Simulation summary

## trigonal Sr₂MgH₆ (space group P3̄m1, no. 164)
r2SCAN results
computed band gap: 3.3 eV

## δ′-Ti₂N (space group I4₁/amd, no. 141)
BEEF-vdW results
computed band gap: 0.0 eV

## trigonal NaCuMnTeSe (space group P3m1, no. 156), superlattice, 3/3 stacking
PBEsol+DMFT results
computed band gap: 0.9 eV

## tetragonal Sr₂Ag₂Pd₂ZnGe₃ (space group P4̄m2, no. 115), superlattice, 1/1 stacking
HSE03 results
computed band gap: 0.0 eV

## hexagonal CaRu₂Ni₃ (space group P6/mmm, no. 191)
OFR2 results
computed band gap: 0.0 eV

## orthorhombic PtSi
HSE06 results
computed band gap: 0.0 eV
experiment: band gap = 0 eV (B31, a metal, no gap)

## orthorhombic ZrCuSi (space group Pnma, no. 62)
TM results
computed band gap: 0.0 eV

## tetragonal MnCo₂Sn (space group P4/mmm, no. 123)
HSE06 results
computed band gap: 0.0 eV

## anatase-type ZrO2 (space group I41/amd)
HSE06 results
computed band gap: 5.6 eV
experiment: ZrO2 (P21/c): band gap = 5.5 eV

## YBiO3 (space group P3m1), 1 + 1 superlattice
evGW@r2SCAN results
computed band gap: 4.1 eV
experiment: YBiO3 (defective fluorite-type cubic, Fm-3m): smallest direct gap = 3.6 eV (film, spectroscopic ellipsometry and optical transmission)

## MgCo2Zn3SnSi (space group P3m1), 1 + 1 superlattice
AM05 results
computed band gap: 0.0 eV

## trigonal Nb₂C (space group P3̄m1, no. 164)
r2SCAN+SOC results
computed band gap: 0.0 eV
experiment: NbC0.5 (alloy, orthorhombic): band gap = 0 eV (a metal, no gap)

## hexagonal NbIr₃ (space group P6₃/mmc, no. 194)
HSE06 results
computed band gap: 0.0 eV

## TmCd3 (space group Pm-3m)
HSE06 results
computed band gap: 0.0 eV

## LaNiSiN (space group P4/nmm)
HSE06 results
computed band gap: 0.0 eV

## Na2SrSe2 (space group P-3m1)
SOGGA results
computed band gap: 2.3 eV